Computed values

With M05, we obtain for Rb$_2$PbCd$_2$Se$_4$ [C2/m] (at p = 4 GPa) a calculated E$_g$ (direct) of 3.451 eV and a median optical excitation energy of 6.416 eV.
Calculations on C20H14N2S6 [P21/c] (at 3 GPa) with HLE17 yield a calculated E$_g$ (direct) of 0.809 eV.
With TPSS, we obtain for C2H3InClN [P21/m] (at 0.5 GPa) a calculated E$_g$ (direct) of 0.554 eV.
Calculations on In$_2$Al$_3$As$_4$Bi [I$\bar{4}$m2] with HSE06 yield a calculated E$_g$ (direct) of 0.905 eV.
Measurements on ZnTe (P63mc) find a band gap of 2.3 eV (nanostructure, micro-photoluminescence of single nanowires at room temperature). Calculations on hexagonal zinc telluride [P6$_3$mc] with HSE06 yield a calculated E$_g$ (direct) of 2.417 eV.
With HSE06@PBE, we obtain for germanium carbide [P3m1] (at p = 20 GPa) a calculated E$_g$ (direct) of 4.424 eV.
With HSE06, we obtain for La6MoO12 [R-3] a calculated E$_g$ (direct) of 3.730 eV.
Calculations on bismuth arsenate [I4$_1$/amd] with HSE06 (remark: doubtful: two programs disagree under PBEsol) yield a calculated E$_g$ (direct) of 4.932 eV.
In the lab, Si (Cmcm) shows a smallest direct gap of 1.39 eV (powder, optical absorption edge). In the lab, Si (diamond, Fd-3m) shows a hole mass of 0.5 m_e (298 K). Calculations on open-framework Si (Si24) [Cmcm] with HSE06 yield a calculated E$_g$ (direct) of 1.124 eV and a hole effective mass (harmonic mean over directions) of 0.293 m_0.
Calculations on AlAsSiS [P3m1] ((0001) in-plane biaxial strain of +1%, no out-of-plane cell relaxation) with RS-DDH yield a calculated E$_g$ (direct) of 2.652 eV and a median optical excitation energy of 5.635 eV.
With HSE06, we obtain for NaAu$_3$ZrTe$_4$ [P$\bar{4}$2m] (-2.4% biaxial strain parallel to (100)) a calculated E$_g$ (direct) of 1.479 eV, a hole effective mass (harmonic mean over directions) of 0.535 m_0, an E$_{strained}$ − E$_{unstrained}$ of 7.160 meV atom⁻¹ and a half-trace of the in-plane stress tensor (compression negative) of -1.583 GPa.
Calculations on montroydite (mercuric oxide) [Pnma] (-0.75% strain applied along the [100] axis) with LDA (VWN) yield a calculated E$_g$ (direct) of 1.477 eV.